Computed values

- CaV2(HPO4)(PO4)2 (P21/c): DFT-HSE06 theoretical band gap 2.87 eV
- erbium ferrite orthoferrite: DFT-HSE06 (remark: 4f levels left out) theoretical band gap 3.66 eV [experimental value: ErFeO3 (Pnma): band gap = 2.1 eV (nanostructure)]